## La2AuPb3Si3 [Amm2], at 1 GPa
GGA-PBEsol results
cell volume per atom: 25.2 A^3/atom

## anatase TiO$_2$ [I4$_1$/amd, No. 141], -1% biaxial strain parallel to (001)
PET-MAD-S 1.6+D3(BJ) (machine-learned potential) results
cell volume per atom: 11.2 A^3/atom
experimental value: unstrained TiO2 (I41/amd): volume = 12.01 Å³/atom (diffraction)

## ordered In$_{0.6}$Ga$_{0.4}$N [Cm, No. 8], [010] axis strained uniaxially by +0.75%
GGA-PBEsol results
lattice parameter a: 11.26 angstrom
unit-cell parameter b: 3.399 angstrom
length of lattice vector c: 8.291 angstrom
density: 6.682 g/cm^3
mean nearest-neighbour distance: 2.009 angstrom
shortest In nearest-neighbour distance: 2.135 angstrom

## LaY$_4$P$_5$ [R$\bar{3}$m, No. 166]
GGA-PBE results
cell volume per atom: 23.7 A^3/atom

## Au2In3Sn [R3m]
PET-OMAD-S (machine-learned potential) results
cell volume per atom: 23.6 A^3/atom

## ordered HfS$_{1.5}$Se$_{0.5}$ [P3m1, No. 156]
r²SCAN+rVV10 results
remark: doubtful: the gap is so narrow that the bands may be crossed or inverted
calculated E$_g$: 0.12 eV

## NdYV$_8$B$_2$ [P6/mmm, No. 191]
GGA-PBE results
lattice parameter a: 5.500 angstrom
length of lattice vector c: 7.047 angstrom

## Ni
GGA-PBEsol results
c$_{12}$: 184.1 GPa
c$_{44}$: 147.6 GPa
maximum site-projected spin moment: 0.616 μB
Poisson's ratio (Voigt–Reuss–Hill average): 0.298
longitudinal sound velocity v$_l$ (polycrystalline): 6.258 km/s
polycrystalline transverse sound velocity: 3.355 km/s
experimental value: C12 = 155 GPa (single crystal, mean of published measurements), C44 = 124.7 GPa (cubic, single crystal, 298 K), ordered moment = 0.6 μB (for Ni, reduced to saturation at 0 K), Poisson's ratio = 0.31 (polycrystal, 295 K), longitudinal speed of sound = 5480 m/s, transverse speed of sound = 3078 m/s (polycrystal, hard)

## YSc2Ga3N6 [P3m1]
PET-OMAD-S (machine-learned potential) results
cell volume per atom: 10.8 A^3/atom

## ordered Ga$_{0.8}$Al$_{0.2}$As [I$\bar{4}$, No. 82]
r²SCAN+rVV10 results
calculated E$_g$: 1.18 eV
experimental value: Ga0.8Al0.2As (alloy, F-43m): band gap = 1.76 eV (film, low temperature, -400 mV bias, photocurrent onset)

## Sn2GeSi [Pmm2], -0.75% biaxial strain in the (100) plane
GFN1-xTB (tight binding) results
energy difference ΔE with respect to the unstrained lattice: 0.842 meV per atom
direction-averaged in-plane stress σ$_{ip}$ (positive for tension): -0.712 GPa

## WMoS2Se2, sheet, +0.8% biaxial strain in its plane
GGA-PBE results
electron affinity χ: 3.99 eV

## SnGeBi$_4$Se$_8$, ultrathin sheet
r²SCAN results
remark: doubtful
ionization potential (IP): 5.84 eV

## LaScY$_2$O$_6$ [R3, No. 146]
LDA results
hole conductivity effective mass (directional harmonic mean): 1.522 mₑ

## AsI$_3$ [R$\bar{3}$, No. 148]
r²SCAN+D3(BJ) results
cell volume per atom: 38.6 A^3/atom
experimental value: volume = 40.19 Å³/atom (diffraction)

## NbP [I4$_1$md, No. 109]
GGA-PBEsol results
cell volume per atom: 15.5 A^3/atom

## tetragonal EuTiO$_3$
GGA-PBEsol results
maximum site-projected spin moment: 6.453 μB

## ThSbSe [P4/nmm, No. 129]
r²SCAN results
remark: without LO-TO splitting
highest-frequency Γ mode without LO–TO splitting: 169 cm^-1

## chalcopyrite AgGaTe$_2$
GGA-PBEsol results
calculated E$_g$: 0.27 eV
experimental value: band gap = 1.32 eV

## VTiSi$_2$ [P2$_1$/m, No. 11]
LDA results
calculated E$_g$: 0.00 eV

## cubic TiS$_2$ [Fd$\bar{3}$m, No. 227], (001)-plane biaxial strain: +1.5%, cell clamped out of plane
GGA-PBEsol results
energy difference ΔE with respect to the unstrained lattice: 1.955 meV per atom
direction-averaged in-plane stress σ$_{ip}$ (positive for tension): 1.704 GPa

## Ti$_2$O$_3$ [R$\bar{3}$c, No. 167]
r²SCAN results
remark: without LO-TO splitting
highest-frequency Γ mode without LO–TO splitting: 550 cm^-1
experimental value: highest zone-centre phonon = 567 cm⁻¹ (298 K, Eg mode, Raman)

## Sn [P63/mmc]
r²SCAN+D3(BJ) results
cell volume per atom: 34.8 A^3/atom
experimental value: Sn (I41/amd): volume = 27.06 Å³/atom (298 K, diffraction)

## AuBiS$_4$ [P2/m, No. 10]
GGA-PBEsol results
density: 6.483 g/cm^3
mean nearest-neighbour distance: 2.364 angstrom
lattice parameter a: 5.181 angstrom
unit-cell parameter b: 3.742 angstrom
length of lattice vector c: 7.059 angstrom
conventional unit cell angle β: 91.56 °